With r2SCAN, we obtain for IrSbSe in P2₁/c a hole mass (harmonic mean over directions) of 0.331 m_e.

With PBEsol+SOC, we obtain for VRuCoPt in Pmmm a density of states within about 0.2 eV of the Fermi level of 0.698 states/eV per atom.

Calculations on Ba₂TaPbO₆ in P4/mmm with r2SCAN yield a density of states within about 0.2 eV of the Fermi level of 0.077 states/eV per atom, a shear modulus (Hill average) of 70.34 GPa, a Young's modulus (Hill average) of 177.6 GPa, an elastic constant C11 of 278.3 GPa, an elastic constant C12 of 74.48 GPa and an elastic constant C13 of 55.95 GPa.

Calculations on Co₆PdGe₄ in P3m1 with PBEsol yield a transverse speed of sound in a polycrystal of 2.257 km/s and an elastic Debye temperature of 326.3 K.

Calculations on Ni₂Pd₂In₅Bi in P3m1 with HSE06 yield a density of states within about 0.2 eV of the Fermi level of 0.312 states/eV per atom.

Calculations on Ru₅Mn₃ in I4/mmm with r2SCAN (remark: not the ground state; doubtful; without LO-TO splitting) yield a highest zone-center phonon frequency of 270 cm⁻¹.

With HSE06, we obtain for Sr₂IrInO₆ in C2/m (+1.5% equibiaxial strain in (001)) a net magnetic moment of 0.20 μB per atom.

Calculations on CrVO4-type PVO4 in Cmcm (spins parallel) with LDA yield a computed band gap of 0.00 eV.

With WC, we obtain for FeCoAl₂ in P4/mmm a density of states within about 0.2 eV of the Fermi level of 0.780 states/eV per atom, a mean Fermi velocity of 2.918 10⁵ m/s, a spin polarisation near the Fermi level of -49.55 %, a largest spin moment on one atom of 0.399 μB, a magnetocrystalline anisotropy (positive for an easy axis) of 0.025 meV/atom and a magnetocrystalline anisotropy per volume (positive for an easy axis) of 0.346 MJ/m³.

Calculations on aluminum in R3̄m (at 5 GPa) with TM yield a volume of 15.1 Å³ per atom. Experimentally, Al (Fm-3m) at ambient pressure has a volume of 16.60 Å³/atom (diffraction).

Calculations on a two-dimensional (2D) nanosheet of ordered Sb₂S₀.₅Se₀.₅Te₂ (uniaxial strain of +2% parallel to the shortest primitive vector) with revTPSS (remark: doubtful) yield an ionization potential of 5.04 eV.

With rVV10, we obtain for Ti₂VReS₈ in Imm2 a bulk modulus of 52 GPa.

With PBEsol, we obtain for ordered In₀.₂Al₀.₈Sb₀.₄As₀.₆ in I4̄m2 a lowest optical phonon at the zone centre (negative if imaginary) of 48.86 cm⁻¹.

With PBEsol, we obtain for ScTi₃N₄ in P6₃/mmc a bulk modulus of 275 GPa.

With HSE06+SOC, we obtain for C₁₄H₂₄N₂NiO₁₅P₄ in C2/c a computed band gap of 4.03 eV.

Calculations on gallium(II) sulfide in R3̄m (+1.2% uniaxial strain parallel to [112̄0]) with r²SCAN+D3(BJ) (remark: doubtful) yield a mean electron effective mass of 0.50 electron masses.

Calculations on MgCd₂S₂Se in I4mm with r2SCAN yield a volume of 20.5 Å³ per atom.

With DD-PBE0, we obtain for gamma-nitrogen (at 2 GPa) a computed band gap of 12.65 eV. Experiment gives N2 (Pa-3) an optical gap of 8.5 eV (film, 6 K, VUV absorption).

With PBEsol, we obtain for Ti₃Ta₂AlC₂ in P3m1 a density of states within about 0.2 eV of the Fermi level of 0.668 states/eV per atom.

With HSE06+D3, we obtain for BiSb₃S₂Se₂Te₂ in Pm (-3.6% uniaxial strain parallel to [100]) a computed smallest direct gap of 0.665 eV, an energy relative to the unstrained cell of 7.594 meV/atom and a uniaxial stress, positive in tension of -2.317 GPa.

Calculations on Co₃AlNi₄ in P2/m (using the Co₃CuNi₄ cell parameters) with HSE06 yield a computed band gap of 0.00 eV.

With LAK, we obtain for Pt2CoAl3 in P4/mmm a density of states within about 0.2 eV of the Fermi level of 0.460 states/eV per atom.

With RPA@r²SCAN, we obtain for MnO₄ in P2/m (spin-paired calculation) (remark: doubtful: it includes the strain energy of another functional's geometry) an energy relative to the ferromagnetic start of 413.6 meV per Mn atom.

With r2SCAN, we obtain for ordered Sr₀.₅Ca₀.₅Te₂ in P4/nbm (-0.8% uniaxial strain parallel to [110]) an energy relative to the unstrained cell of 0.677 meV/atom and a uniaxial stress, positive in tension of -0.782 GPa.